First-principles data

We ran r2SCAN on LaNi2Sb2 (P4/nmm) and found that its formation energy is -0.74 eV/atom.
We ran r2SCAN on Zn₃Y₂Gd (P3̄m1, trigonal) and found that its volume is 22.8 Å³/atom.
Experiment gives SmRbO2 (R-3m) a volume of 18.23 Å³/atom (diffraction). We ran r2SCAN on SmRbO₂ (R3̄m, rhombohedral) and found that its volume is 18.2 Å³/atom.
We ran an estimate of Ce³⁺'s light (PBEsol ΔSCF and a learned potential's force constants) on YOBr (Pmmn, orthorhombic) and found that its estimated Stokes shift of Ce³⁺ is 0.20 eV and its estimated width of each of Ce³⁺'s two emission bands at 300 K is 179 meV.
When PbNi₄Tb (F4̄3m, cubic) is calculated with r2SCAN (remark: 4f moments left out), the magnetic moment is 0.00 μB/atom.
Experimentally, Hg2AsCl2 (C2/m) has a volume of 25.18 Å³/atom (diffraction). We ran r2SCAN on Hg₂AsCl₂ (P2₁/c, monoclinic) and found that its volume is 26.4 Å³/atom.
When MoLi₂O₄ (I4̄2d, tetragonal) is calculated with r2SCAN, the theoretical band gap is 4.58 eV.
We ran LDA on the VN-gated HfO₂/SiO₂ bilayer (1.8 nm/0.7 nm) containing 1 cap-plane Al along with 3 O-plane and 4 contact-plane vacancies and found that its threshold voltage is 0.275 V, its log10 of the gate leakage is -3.78 A/cm², its effective work function is 4.48 eV and its work of separation is 9.23 J/m².